{"formula": "Fe2CaSi2", "sg": "I4/mmm, no. 139", "xc": "HSE", "computed bandgap energy [eV]": 0.0}
{"formula": "SnBa3O5", "sg": "P-43m, no. 215", "case": "keeping the Ba3GeO5 lattice", "xc": "r²SCAN", "bulk modulus B0 [GPa]": 97}
{"formula": "ScKC2O6", "sg": "R-3, no. 148", "xc": "HSE06+BSE", "median photon energy hν for optical transitions [eV]": 9.208}
{"formula": "In2Ba3O6", "sg": "I4/mmm, no. 139", "case": "under biaxial strain of -2.4% in the (001) plane", "xc": "HSE", "computed bandgap energy [eV]": 2.2, "expt.": "unstrained In2Ba3O6 (tetragonal, I4/mmm): band gap 2.8 eV (powder)"}